Simulation summary

compound & space group & system & lab value & functional & remark & result \\
\hline
AuAsS & P2$_1$/m, no. 11 & - & - & r2SCAN+rVV10 & - & magnetic moment per atom 0.0 μB/atom \\
Zn2TeS & Cm & - & - & phonons at Γ and the response to a field (r2SCAN) & - & DC dielectric constant specified in the AMSET settings 10.0; effective energy of the polar optical phonons 33 meV \\
CsGaBr$_4$ (cesium tetrabromogallate) & Pnma, no. 62 & (211) surface & - & r2SCAN & perhaps lowered by a distortion & surface energy σ 0.1 J/m² \\
AuCdCuSiTe$_4$ & I$\bar{4}$, no. 82 & - & - & r2SCAN+rVV10 & - & magnetic moment per atom 0.0 μB/atom \\
InSb$_2$Te$_4$ & R$\bar{3}$m, no. 166 & - & - & r2SCAN+rVV10, for the best-conducting or the mean polarisation & above a zero of ε1 at 0.41 eV that is too damped to count & lowest plasmon energy ħω_p (highest-conductivity or averaged polarization) 15.70 eV \\
Mg$_2$MnP$_2$O$_8$ & P2$_1$/c, no. 14 & (11$\bar{3}$) surface & - & r2SCAN+U & perhaps lowered by a distortion & surface energy σ 0.8 J/m² \\
NaSH (sodium bisulfide) & P2$_1$/m, no. 11 & - & - & r2SCAN & - & shear modulus 11 GPa; Young's modulus E 29 GPa \\
Ca2Bi & I4/mmm & - & - & r2SCAN+rVV10 & - & formation energy from the elements -0.9 eV atom⁻¹ \\
AuRh$_3$Ca$_2$ & R$\bar{3}$m, no. 166 & - & - & PBEsol & - & magnetic moment per atom 0.0 μB/atom \\
Cu$_2$SrO$_2$ & I4$_1$/amd, no. 141 & - & - & r2SCAN+rVV10 & - & computed Kane energy at the minimum direct band gap 3.66 eV \\
DySnO3Cl & C2/m & - & - & BSE on r2SCAN & - & O K-edge XLD 3.13 Mb; E$_{CBM}$ − E$_{peak}$ for the first O K-edge XANES peak (BSE) 0.2 eV \\
scheelite-type SrMoO4 & I41/a & - & volume = 14.55 Å³/atom (diffraction) & r2SCAN+rVV10 & - & volume per atom 14 A^3/atom \\
RhV2Se4 & C2/m & - & - & r2SCAN & - & formation energy from the elements -0.8 eV atom⁻¹ \\
Cu3Au-type PbPd$_3$ & - & - & density = 13.32 g/cm³ (synthetic) & r2SCAN & - & crystallographic density D$_x$ 12.96 g/cm3; E$_{compound}$ − E$_{competing}$ phases -64 meV/atom; E$_{coh}$ 4.10 eV atom⁻¹; electronic density of states at the Fermi level N(E$_F$) 0.17 per eV per atom \\
CaBi$_2$Nb$_2$O$_9$ (bismuth calcium niobate) & Cmc2$_1$, no. 36 & (110) surface & - & r2SCAN+rVV10 & - & surface energy σ 1.2 J/m² \\
BaO3 & P-421m & carriers: electrons & - & full matrix elements in PBEsol, on HSE06's bands & - & μ$_e$ from full e–ph matrix elements 10 cm²/(V s) \\